Simulation summary

zirconia(100) surface [P42/nmc], 5.4 Å thick | rigid-ion Morse (force field) (remark: doubtful) | surface energy 2.53 J/m2; vs lab value: ZrO2 (tetragonal, P42/nmc): mean surface energy 0.9 J/m² (nanostructure, surface enthalpy, nanocrystalline samples, area from XRD crystallite size, oxide melt solution calorimetry)
Rb2K2SeS4 [Cmm2] | DFT-PBEsol (remark: doubtful: it includes the strain energy of another functional's geometry) | energy of formation -0.69 eV/atom
LiMg7(11-20) surface [P-6m2], 7.9 Å thick | DFT-PBEsol | work function 3.54 eV
RhPd [P4/mmm] | revPBE | density of states within about 0.2 eV of the Fermi level 1.746 states/eV per atom | mean Fermi velocity 3.590 10⁵ m/s
PtPd3Ge2Si2 [Pm] | WC | density of states within about 0.4 eV of the Fermi level 0.269 states/eV per atom
Sc3CuAu2Si3 [Amm2] | PET-OMAD-S (machine-learned potential) | energy of formation -0.81 eV/atom
ordered Ba0.5Sr0.5TiO3 [R3m] | SevenNet-l3i5 (machine-learned potential) | energy of formation -3.11 eV/atom
ordered MoS1.5Se0.5, substitutional P impurity at the S site (site 2 of 3) in a sheet, 8.33% P doping | DFT-HSE06 | theoretical widest gap near the Fermi level 1.258 eV | theoretical gap between filled and empty levels 0.538 eV | net spin moment of the cell 1 μB | largest spin moment on one atom 0.190 μB
molybdenum monoarsenide [P63/mmc] | DFT-PBE | density of states within about 0.4 eV of the Fermi level 0.486 states/eV per atom
CuSnP2(110) surface [I-42d], 3.9 Å thick | DFT-PBE | density of states within about 0.2 eV of the Fermi level 0.616 states/eV per atom
ordered PbS0.5Se0.5(11-20) surface [R-3m], 4.3 Å thick | DFT-PBE | surface energy 0.17 J/m2
GeSi2N4(010) surface [P21/m], 4.4 Å thick | DFT-HSE06 | electron affinity 4.91 eV
ordered Sn0.125Ge0.4375Si0.4375 [C2], neutral Ge vacancy (site 1 of 4), 32 atoms per supercell | DFT-PBE | theoretical gap between filled and empty levels 0.000 eV
RbFe2Bi2(101) surface [I4/mmm], 7.0 Å thick | DFT-PBEsol | density of states within about 0.2 eV of the Fermi level 0.822 states/eV per atom | spin polarisation near the Fermi level 3.81 % | largest spin moment on one atom 2.502 μB
ordered PtS0.5Se1.5 [Pm] | rev-vdW-DF2 | density of states within about 0.4 eV of the Fermi level 0.232 states/eV per atom
pyrite-type nickel disulfide(001) surface, 8.3 Å thick | DFT-PBE | work function 4.68 eV
GeSc2Se2Te2 [Imm2] | DFT-PBEsol | volume 25.4 Å³/atom
MgAl(10-10) surface [R-3m], 6.2 Å thick | DFT (LDA) | theoretical band gap 0.00 eV; vs lab value: bulk MgAl (phase not stated): band gap 0 eV (metallic, no gap)
CoNiSi4 [R-3m], Sn substituting for Si (10-fold site), 1 in 16 | RPBE | density of states within about 0.4 eV of the Fermi level 0.222 states/eV per atom
L12 Zr3Al(111) surface, 5.1 Å thick | DFT (LDA) | work function 4.19 eV
NiCu4 [C2/m] | EAM (force field) | shear modulus (Hill average) 55.13 GPa | Young's modulus (Hill average) 147.0 GPa | Poisson's ratio (Hill average) 0.334 | longitudinal speed of sound in a polycrystal 4.991 km/s | transverse speed of sound in a polycrystal 2.494 km/s | elastic Debye temperature 366.7 K
rhombohedral lanthanum aluminate | MACE-MPA-0 (machine-learned potential) | volume 11.2 Å³/atom; vs lab value: volume 10.85 Å³/atom (diffraction)
Na2Cd3S4 [P-43m], substitutional Pt impurity at the Na site (site 2 of 2), on 1 of 8 sublattice sites | DFT-PBEsol | lattice constant a 6.008 Å | mean distance from the doped site to its 4 nearest neighbours 2.396 Å | change in volume per atom -2.172 %
Li3Ag [Fm-3m], neutral Li-on-Ag antisite, lithium-rich, 32 atoms/cell | DFT-PBEsol | defect formation energy 0.11 eV